GGA-PBEsol predicts that Ti₂NbVN₄ (space group Cmmm, no. 65) has an atomic volume of 9 Å³ per atom.

Experimentally, TaC (Fm-3m) has a volume of 11.04 Å³/atom (diffraction). revPBE predicts that rocksalt TaC (space group Fm3̄m, no. 225) has an atomic volume of 11 Å³ per atom.

As measured, MgAl2S4 (Pnma) has a volume of 19.10 Å³/atom (diffraction). PET-MAD-S 1.6 (machine-learned potential) predicts that MgAl₂S₄ (space group Fd3̄m, no. 227) has an atomic volume of 19 Å³ per atom.

EAM (force field) predicts that AgAl₄ (space group I4/mmm, no. 139) has an atomic volume of 17 Å³ per atom.